Calculated properties

optPBE-vdW predicts that ScRuNiIn (space group F-43m) (remark: without LO-TO splitting) has an ω_max(Γ) of 225 1/cm.
PET-MAD-S 1.6 (machine-learned potential) predicts that In2Al2PAs3 (space group P3m1) (remark: without LO-TO splitting) has an ω_max(Γ) of 426 1/cm.
r2SCAN gives MgCd₂SeSTe (space group Cm) (biaxially strained by +2% in the (001) plane) (remark: without LO-TO splitting) an ω_max(Γ) of 320 1/cm.
PBEsol gives ordered Hg₀.₅Cd₀.₅S₀.₅Se₀.₅ (space group R3m) (remark: without LO-TO splitting) an ω_max(Γ) of 257 1/cm.
PBEsol gives Ni₃Ag (space group Pm-3m) (constrained to the Ni₃In lattice) (remark: without LO-TO splitting) an ω_max(Γ) of 241 1/cm.
PET-OMat-S (machine-learned potential) predicts that HfNb₂O₄ (space group I4₁/amd) (remark: doubtful: this method may have relaxed the cell to another structure than the given one; without LO-TO splitting) has an ω_max(Γ) of 628 1/cm.
r2SCAN gives ordered In₀.₆Al₀.₄P₀.₆As₀.₄ (space group Imm2) (remark: without LO-TO splitting) an ω_max(Γ) of 416 1/cm.
r2SCAN predicts that cubic diamond (C) (applied [110]–[001] shear of +1.5%) (remark: without LO-TO splitting) has an ω_max(Γ) of 1343 1/cm. Measurements on unstrained C (diamond, Fd-3m) find a highest zone-centre phonon of 1332 cm⁻¹ (single crystal, T2g, Raman).
r2SCAN predicts that sphalerite-type CdTe (+3% [001] uniaxial strain) (remark: without LO-TO splitting) has an ω_max(Γ) of 137 1/cm. Measurements on unstrained CdTe (F-43m) find a highest zone-centre phonon of 141 cm⁻¹ (Raman scattering).
MACE-MPA-0 (machine-learned potential) predicts that Al6Ge5 (space group R-3c) (remark: without LO-TO splitting) has an ω_max(Γ) of 310 1/cm.
PBEsol predicts that SnGe₄O₉ (space group C2) (remark: without LO-TO splitting) has an ω_max(Γ) of 905 1/cm.
HSE06 predicts that NiGa₂Al₆ (space group P-62m) (remark: without LO-TO splitting) has an ω_max(Γ) of 326 1/cm.